First-principles data

TiMnO3 (space group R3c) by PBEsol => maximum site-projected spin moment 4.068 μB; vs experiment: ordered moment = 3.9 μB (for Mn, 2 K, neutron diffraction)
tetragonal Bi4Ti3O12, at 2.5 GPa by PBEsol => volume per atom 12 Å^3/atom; vs experiment: Bi4Ti3O12 (Fmmm) at ambient pressure: volume = 12.97 Å³/atom (diffraction)